Computed values

pyrite-type SnO2 (space group Pa-3, no. 205), +0.75% shear strain between [110] and [001] / DFT (PBEsol) / calculated direct gap Eg,dir 0.905 eV; vs experimental value: unstrained SnO2 (P42/mnm): band gap = 3.6 eV (300 K, optical)
BeCd3SeTe3 (space group Cm, no. 8), on the lattice of BeZn3SeTe3 / DFT (PBEsol) / calculated direct gap Eg,dir 0.960 eV
PbCuAgGeS3Se (space group P1) / HSE06 hybrid DFT / calculated direct gap Eg,dir 2.356 eV / hole effective mass mh* harmonically averaged over directions 0.904 m0 / Hill shear modulus 11.07 GPa / Hill Young's modulus EH 26.95 GPa / Hill-averaged Poisson ratio 0.217 / speed of sound (longitudinal, polycrystalline) 2.347 km s⁻¹
ordered Sn0.25Si0.75O2 (space group Pmmm, no. 47) / HSE06 hybrid DFT / calculated direct gap Eg,dir 5.207 eV
MgGa2SiP4 (space group I-42m, no. 121), on the lattice of MgGa2SiAs4 / DD-r²SCANH / calculated direct gap Eg,dir 1.973 eV
ZnTe (space group P6_3mc, no. 186), at 2 GPa / TASK / calculated direct gap Eg,dir 2.732 eV; vs experimental value: ZnTe (F-43m) at ambient pressure: band gap = 2.26 eV (298 K)
Ge6Se2Te3S (space group C2, no. 5) / rev-vdW-DF2 / calculated direct gap Eg,dir 0.178 eV
Rb2LiYBr6 (space group Fm-3m), on the lattice of Rb2LiYCl6 / HSE06 hybrid DFT / calculated direct gap Eg,dir 5.177 eV
Rb3BAs2 (space group C2/c, no. 15) / GW (G0W0@PBEsol) / calculated direct gap Eg,dir 2.773 eV
monoclinic Ga2O3, -1.2% biaxial strain in the (100) plane / HSE06 hybrid DFT / calculated direct gap Eg,dir 4.277 eV; vs experimental value: unstrained Ga2O3 (β, monoclinic, C2/m): smallest direct gap = 4.76 eV
GeGa2O4 (space group Ama2) / HSE12 / calculated direct gap Eg,dir 5.111 eV
In6WO12 (space group R-3, no. 148) / B3LYP / calculated direct gap Eg,dir 4.055 eV
BaB2HfO6 (space group R-3), +1% uniaxial strain along [11-20] / DFT (PBEsol) / calculated direct gap Eg,dir 4.737 eV
ordered In0.5Ga0.5P0.5As0.5 (space group P222_1, no. 17) / HSE06 hybrid DFT / calculated direct gap Eg,dir 1.183 eV
β-Cu2HgI4 (space group I-42m), +3% uniaxial strain along [001], other dimensions held / HSE06 hybrid DFT / calculated direct gap Eg,dir 1.905 eV / strain energy 2.179 meV/atom / longitudinal stress in uniaxial tension (+) or compression (−) 0.672 GPa; vs experimental value: Cu2HgI4 (I-42m): band gap = 1.96 eV (film, optical measurement)
cristobalite-type AlPO4 (space group I-4, no. 82), -3% biaxial strain in the (001) plane / r2SCAN meta-GGA / calculated direct gap Eg,dir 6.629 eV
zinc-blende MgSe (space group F-43m), +1.2% shear strain between [001] and [110] / HSE06 hybrid DFT / calculated direct gap Eg,dir 3.608 eV; vs experimental value: unstrained MgSe (zincblende, F-43m): band gap = 4.0 eV
LiTl4F5 (space group I4/m, no. 87) / r²SCAN+rVV10 / calculated direct gap Eg,dir 2.566 eV
ordered CuIn0.5Al0.5S2 (space group I-42m, no. 121), -4.5% uniaxial strain along [001] / r2SCAN meta-GGA / calculated direct gap Eg,dir 0.836 eV
Cu2GaAlOSe3 (space group P1, no. 1) / r²SCANh / calculated direct gap Eg,dir 1.214 eV
KRbIn2As2O (space group Cm, no. 8), +0.75% shear strain between [010] and [100] / HSE06 hybrid DFT / calculated direct gap Eg,dir 1.464 eV / strain energy 0.092 meV/atom / tangential stress 0.144 GPa
Hf2SnS2Se4 (space group P3m1, no. 156), -1% uniaxial strain along [11-20] / HSE06+D3(BJ) / calculated direct gap Eg,dir 1.882 eV / strain energy 0.945 meV/atom / longitudinal stress in uniaxial tension (+) or compression (−) -1.321 GPa
CO2 (space group P4_2/mnm, no. 136), at 4 GPa / rVV10 (remark: doubtful: two programs disagree under rVV10) / calculated direct gap Eg,dir 7.060 eV
HfSn2S6 (space group P-31m), on the lattice of HfTi2S6 / r²SCAN+D3(BJ) / calculated direct gap Eg,dir 1.497 eV